formula; symmetry; system; functional; remark; result; experimental value
Ir1 Ta1; I41/amd; -; r2SCAN+rVV10; -; formation energy from the elements -0.57 eV per atom; -
Cd2Sn2ZnSe5; R3m; -; DFT (LDA); -; atomic volume 28.9 Å³ per atom; -
Mg2LaCu; F-43m; -; DFT-r2SCAN; -; "lattice parameter along the a axis 7.143 angstrom; theoretical density 4.576 g/cm^3; average nearest-neighbor distance 3.093 angstrom"; -
ordered SrBr1.75Cl0.25; P-43m; -; DFT-HSE06; -; calculated energy gap 5.31 eV; -
ordered K0.5Rb1.5BrClF2; Amm2; -; DFT-PBEsol; -; "mean high-frequency relative permittivity 2.740; static refractive index n(0) averaged over directions 1.655"; -
Ag3 Rb1 Te2; P-3m1; -0.8% (0001) biaxial strain; MACE-MPA-0 (machine-learned potential); doubtful: it relaxed to a cell whose proportions differ from the given one's by over 8%; "E_strain 0.335 meV atom⁻¹; mean in-plane stress σ_∥ (positive = tensile) -0.177 GPa"; -
Be4SO7; F-43m; -; B1WC; -; calculated E_g (direct) 2.377 eV; -
ZnRh2NiC; P4/mmm; -; rev-vdW-DF2; -; formation energy from the elements -0.12 eV per atom; -
Al1 La1 O3; Imma; lattice parameters set to YAlO3 values; DFT-r2SCAN; -; "average nearest-neighbor distance 1.988 angstrom; average La-site bond length (5 nearest neighbors) 2.570 angstrom"; -
As1 Rb1 Se3; Immm; -; DFT-HSE06; -; atomic volume 34.8 Å³ per atom; -
anti-NiAs-type NbN; -; external pressure of 10 GPa; DFT-r2SCAN; -; atomic volume 10.4 Å³ per atom; NbN (P63/mmc) at ambient pressure: volume 10.55 Å³/atom (diffraction)
Au5Si; P-62m; -; DFT-HSE06; -; calculated energy gap 0.00 eV; -
O5 S1 Sc2 Sr3; P4/mmm; +1.5% (001) biaxial strain; PET-MAD-S 1.6 (machine-learned potential); -; "E_strain 5.133 meV atom⁻¹; mean in-plane stress σ_∥ (positive = tensile) 3.364 GPa"; -
Br1 Cl3 Cs1 Mg1 Rb1; I4mm; -; DFT-HSE06; -; lowest optical phonon frequency at Γ (imaginary shown as negative) 46.08 cm-1; -
CaGa2Sb2O7; R32; -; DFT-PBEsol; without LO-TO splitting; maximum zone-center phonon frequency (no LO-TO splitting) 848 cm-1; -
O4 Pb1 Si1; C2221; -; DFT-PBEsol; -; formation energy from the elements -1.68 eV per atom; -